{"compound": "GaAlAsSb", "space_group": "Pmm2", "method": "LDA", "volume [Å³/atom]": 25.0}
{"compound": "HfSi₄C₅", "space_group": "P3m1", "method": "PET-OMAD-S (machine-learned potential)", "volume [Å³/atom]": 11.4}
{"compound": "HfTiSi₂ (hafnium titanium silicide)", "space_group": "P2₁/m", "method": "PET-MAD-S 1.6 (machine-learned potential)", "volume [Å³/atom]": 15.9}
{"compound": "La₂FeCoSi₂ (lanthanum iron cobalt silicide)", "space_group": "P4̄m2", "system": "-2.25% (001) biaxial strain", "method": "PET-OMat-S (machine-learned potential)", "volume [Å³/atom]": 20.7}
{"compound": "Fe₃CoB₂ (iron cobalt boride)", "space_group": "Fmm2", "system": "+1.6% (010) biaxial strain", "method": "LDA", "volume [Å³/atom]": 8.4}
{"compound": "MoSeTe", "space_group": "P6̄m2", "system": "+3.6% (0001) biaxial strain", "method": "LDA", "volume [Å³/atom]": 22.5}
{"compound": "Si₂GeO₆", "space_group": "C222", "system": "+3% (001) biaxial strain", "method": "PBE", "volume [Å³/atom]": 15.2}
{"compound": "KSrVO4", "space_group": "Pnma", "system": "+1.5% biaxial strain in the (100) plane", "experiment": "unstrained KSrVO4 (Pnma): volume = 15.30 Å³/atom (diffraction)", "method": "PBE", "volume [Å³/atom]": 16.4}